compound  space group  system  method  remark  result  observed
CoAg3C6N6  P-31m  -  revTPSS  -  theoretical smallest direct gap 3.320 eV  -
La4PtSe3  Cmmm  +0.5% uniaxial strain along [010]  r²SCAN  -  lattice constant a 8.711 Å; lattice constant b 12.47 Å; lattice constant c 4.231 Å; density 7.136 g/cm³; mean distance to the nearest neighbour 3.002 Å; shortest distance from Se to its first shell of neighbours 3.036 Å  -
Ac2HfN2S2  I4/mmm  -  revPBE0  -  theoretical band gap 2.74 eV  -
Mo4ZrSTe9  Cm  -  GAM  -  density of states within about 0.4 eV of the Fermi level 0.400 states/eV per atom  -
PtPdTe3Se  P3m1  -  HSE06  doubtful: it includes the strain energy of another functional's geometry  energy of formation -0.43 eV per atom  -
Ni4CuSe8  F-43m  -  PET-OMat-S (machine-learned potential)  -  volume 19.6 Å³ per atom  -
TaTi2S2Se4  P3m1  -  rev-vdW-DF2  -  energy of formation -1.06 eV per atom  -
BeCdHgS3  P3m1  -  PBEsol  without LO-TO splitting  top optical phonon 599 cm⁻¹  -
BaCuCrF6  C2  -  PBEsol  -  volume 15.8 Å³ per atom  -
MgAg2Sn  P4/mmm  -  HSE06  without LO-TO splitting  top optical phonon 218 cm⁻¹  -
FeSi2  Fm-3m  +1.5% biaxial strain in the (111) plane  PBEsol  -  density of states within about 0.2 eV of the Fermi level 0.862 states/eV per atom; mean Fermi velocity 4.032 10⁵ m/s; energy relative to the unstrained cell 3.488 meV/atom; mean in-plane stress, positive in tension 3.056 GPa  -
Au2CdSiS3Te  Cm  -  PBEsol  -  energy of formation -0.24 eV per atom  -
Na3PuO4  Fmmm  +3.6% biaxial strain in the (001) plane  HSE06  -  largest spin moment on one atom 3.483 μB  -
Fe4GaAl5  P4/mmm  spins ferromagnetic  r²SCAN  -  net moment 0.31 μB per atom  -
SrLaCuS3  Cmcm  +0.8% uniaxial strain along [010]  GAM  -  theoretical band gap 1.81 eV  unstrained SrLaCuS3 (alloy, Pnma): band gap = 1.86 eV (diffuse reflectance)
ZnPd3  P6_3/mmc  -  LDA  -  density of states within about 0.2 eV of the Fermi level 1.097 states/eV per atom  -
scheelite-type SrZnF4  -  -  CHGNet 0.3.0 (machine-learned potential)  -  volume 15.0 Å³ per atom  volume = 14.42 Å³/atom (diffraction)
Cu6InSn  P-6m2  +1.5% biaxial strain in the (0001) plane, other dimensions held  r²SCAN  -  mean distance to the nearest neighbour 2.624 Å; shortest distance from Cu to its first shell of neighbours 2.581 Å; longest distance from Cu to its first shell of neighbours 2.999 Å  -
ordered Zr0.5Ti0.5O2  I4_1md  -  revTPSS  -  mean electron mass 1.19 electron masses  -
Y3PSb2  P-3m1  -  AM05  -  density of states within about 0.2 eV of the Fermi level 0.188 states/eV per atom  -
C6H13ClN2  Cmc21  at 1 GPa  HSE06+D3(BJ)  -  theoretical smallest direct gap 6.288 eV  -
Ti2RuC  P63/mmc  -  HSE06  -  elastic constant C33 387.6 GPa; elastic constant C44 33.92 GPa; Poisson's ratio (Hill average) 0.350; longitudinal speed of sound in a polycrystal 6.871 km/s; transverse speed of sound in a polycrystal 3.304 km/s; elastic Debye temperature 477.7 K  -
SrCuSeF  P4/nmm  -  r²SCAN+D3(BJ)  -  theoretical band gap 1.86 eV  SrCuSeF (P4/nmm): band gap = 2.8 eV (film, UV-vis-NIR optical transmission)
Y3Rh2PtIn3  P-62m  -  PET-OMat-S (machine-learned potential)  -  volume 21.7 Å³ per atom  -
C4H6N4O3S2  P-1  at 6 GPa  DD-r²SCANH  -  theoretical band gap 5.37 eV  -
Ag9Cu  P4/m  -1.5% biaxial strain in the (100) plane  r²SCAN  -  lattice constant c 3.982 Å; density 10.35 g/cm³; mean distance to the nearest neighbour 2.805 Å; shortest distance from Ag to its first shell of neighbours 2.785 Å; longest distance from Ag to its first shell of neighbours 2.956 Å; strain normal to the (100) plane 2.062 %  -
barium iron tantalate  P4/mmm  +0.8% biaxial strain in the (001) plane  r²SCAN  not the ground state  volume 13.6 Å³ per atom  -
Al7N3Sb2As2  P1  on the lattice of Ga7N3Sb2As2  HSE06  -  theoretical smallest direct gap 1.516 eV; median energy of the optical transitions 4.593 eV  -
HfPdRuGa  F-43m  -  optB88-vdW  doubtful: it includes the strain energy of another functional's geometry  energy of formation -0.62 eV per atom  -
In3Ga2AlP6  Pm  +4.5% shear strain between [010] and [100]  r²SCAN  -  hole mass (harmonic mean over directions) 0.253 m_e; energy relative to the unstrained cell 8.155 meV/atom; shear stress 2.536 GPa  -
C4H4I2HgN2  C2/c  -  rVV10  -  mean electron mass 0.50 electron masses  -
Ag3Sn  Fm-3m  on the lattice of Pd3Sn  LAK  -  density of states within about 0.2 eV of the Fermi level 0.202 states/eV per atom; mean Fermi velocity 13.49 10⁵ m/s  -